{"formula": "NbTaN2", "sg": "P-6m2, #187", "xc": "PET-OMat-S (machine-learned potential)", "volume [Å^3/atom]": 11}
{"formula": "Cd2SSe", "sg": "R-3m, #166", "xc": "r2SCAN meta-GGA", "volume [Å^3/atom]": 22}
{"formula": "Mg3PAs", "sg": "Pmm2, #25", "case": "+3% isotropic strain within the (010) plane", "xc": "r2SCAN+D3(BJ)", "volume [Å^3/atom]": 23}
{"formula": "SnPbRb2Br6", "sg": "P4/mmm, #123", "xc": "PET-OMat-S (machine-learned potential)", "volume [Å^3/atom]": 42}
{"formula": "CaZnO2", "sg": "P-6m2", "xc": "MACE-MPA-0 (machine-learned potential)", "volume [Å^3/atom]": 14}
{"formula": "Ti2MgO5", "sg": "Pmmn, #59", "measured": "Ti2MgO5 (Cmcm): volume 11.37 Å³/atom (diffraction)", "xc": "GFN1-xTB (tight binding)", "volume [Å^3/atom]": 10}
{"formula": "BiSbSe2Te", "sg": "C2/m, #12", "case": "uniaxial strain ∥ [001]: -3%", "xc": "PBE+D3(BJ)", "volume [Å^3/atom]": 29}
{"formula": "CdPbS2", "sg": "P3m1, #156", "case": "under 4 GPa pressure", "xc": "r2SCAN meta-GGA", "volume [Å^3/atom]": 28}
{"formula": "GaAlAs2", "sg": "F-43m, #216", "xc": "DFT (PBEsol)", "volume [Å^3/atom]": 23}
{"formula": "Cd2SeTe", "sg": "R-3m", "xc": "SevenNet-l3i5 (machine-learned potential)", "volume [Å^3/atom]": 26}
{"formula": "Ni2Co3Si10", "sg": "C2/m, #12", "case": "uniaxial strain ∥ [010]: +1%", "xc": "MACE-MPA-0 (machine-learned potential)", "volume [Å^3/atom]": 13}
{"formula": "WVTaN3", "sg": "Amm2, #38", "xc": "r2SCAN meta-GGA", "volume [Å^3/atom]": 10}
{"formula": "PbRbBr3", "sg": "Pm-3m, #221", "case": "under 2 GPa pressure", "xc": "DFT-LDA", "volume [Å^3/atom]": 36}
{"formula": "TaN", "sg": "P63/mmc, #194", "measured": "volume 9.89 Å³/atom (diffraction)", "xc": "DFT (PBEsol)", "volume [Å^3/atom]": 11}
{"formula": "ZrCl4", "sg": "P2/c", "case": "-1.2% biaxial strain in the (001) plane", "measured": "unstrained ZrCl4 (P2/c): volume 27.82 Å³/atom (diffraction)", "xc": "PET-OMat-S+D3(BJ) (machine-learned potential)", "volume [Å^3/atom]": 27}
{"formula": "Cu2Au", "sg": "I4/mmm, #139", "case": "uniaxial strain ∥ [110]: +1%", "xc": "PET-MAD-S 1.6 (machine-learned potential)", "volume [Å^3/atom]": 14}
{"formula": "GeZnO2", "sg": "R-3m, #166", "xc": "DFT (PBE)", "volume [Å^3/atom]": 12}
{"formula": "HgMnBa2S4", "sg": "P4/mmm, #123", "xc": "PET-OMat-S (machine-learned potential)", "volume [Å^3/atom]": 30}
{"formula": "AlGaO3", "sg": "R3c, #161", "case": "+1% isotropic strain within the (0001) plane", "xc": "DFT-LDA", "volume [Å^3/atom]": 9}
{"formula": "B2NP", "sg": "P-3m1, #164", "case": "under 2 GPa pressure", "xc": "GFN1-xTB (tight binding)", "volume [Å^3/atom]": 10}
{"formula": "GeTiO4", "sg": "Cmmm, #65", "xc": "DFT (PBEsol)", "volume [Å^3/atom]": 10}
{"formula": "Ta", "sg": "Fm-3m", "measured": "Ta (P-421m): volume 18.41 Å³/atom (diffraction)", "xc": "r2SCAN meta-GGA", "volume [Å^3/atom]": 19}
{"formula": "Ni2RuGe", "sg": "Fm-3m", "xc": "PW91", "volume [Å^3/atom]": 13}
{"formula": "cubic TaNaO3", "sg": "Pm-3m, #221", "measured": "volume 12.15 Å³/atom (diffraction)", "xc": "DFT-LDA", "volume [Å^3/atom]": 12}